First-principles data

Within DFT-PBE, the (110) surface of Ba2AgSb (Fm-3m) (8.7 Å film) is found to have an electron affinity of 2.76 eV.

Within HSE06+D3(BJ)-ATM, the layered perovskite LiLaTiO₄(100) surface (slab thickness = 9.4 Å) is found to have an electron affinity of 2.02 eV.

A sheet of PbAs₂Se₂Te₂ (R3̄m, No. 166) (2 ML) was studied in HSEsol, where its electron affinity equals 4.60 eV.

Within PBE+D3(BJ), a sheet of WMoSe₄ (Pmmn, No. 59) (3 ML) is found to have an electron affinity of 3.92 eV.

In experiments on SnSe (orthorhombic (GeS-type, Pnma)), the electron affinity is 4.03 eV ((100) face, photoemission plus optical absorption). A sheet of alpha-tin(II) selenide (Pnma, No. 62) (4 ML) was studied in DFT-r2SCAN, where its electron affinity equals 3.60 eV.

Within revPBE+D3(BJ), a sheet of Janus SnSSe (P3m1, No. 156) (1 monolayer) (remark: doubtful) is found to have an electron affinity of 4.90 eV.

Within optB88-vdW, the LiSbTe₂(101̄0) surface (P3̄m1, No. 164) (slab thickness = 11.1 Å) is found to have an electron affinity of 4.43 eV.

A sheet of In₃GaSe₄ (Pm, No. 6) (1 monolayer) was studied in PBE+D3(BJ) (remark: doubtful), where its electron affinity equals 4.41 eV.

the InGaO₃(0001) surface (R3̄, No. 148) (slab thickness = 18.8 Å) was studied in DFT-PBEsol, where its electron affinity equals 4.51 eV.

the Ga₃AsSb₂(010) surface (Imm2, No. 44) (slab thickness = 12.9 Å) was studied in DFT (LDA), where its electron affinity equals 4.54 eV.

the SiGe(100) surface (I4̄m2, No. 119) (5.9 Å layer with hydrogen surface passivation) was studied in DFT-r2SCAN, where its electron affinity equals 3.21 eV.

the Ir₂SbAsS₂(001) surface (P2₁, No. 4) (slab thickness = 17.7 Å) was studied in DFT-PBEsol, where its electron affinity equals 4.58 eV.

Within DFT-r2SCAN, the Sn₂SiGe₃(100) surface (Imm2, No. 44) (4.2 Å layer with hydrogen surface passivation) is found to have an electron affinity of 3.57 eV.

A sheet of rhombohedral chromium trichloride (2 ML) was studied in DFT-HSE06, where its electron affinity equals 4.56 eV.

Within DFT-r2SCAN, the Si₂GeSn(112̄0) surface (P3m1, No. 156) (8.2 Å layer with hydrogen surface passivation) is found to have an electron affinity of 3.21 eV.

The (10-10) surface of wurtzite GeC (P63mc) (8.4 Å film, hydrogen-capped) was studied in PBE+D3(BJ), where its electron affinity equals 1.76 eV.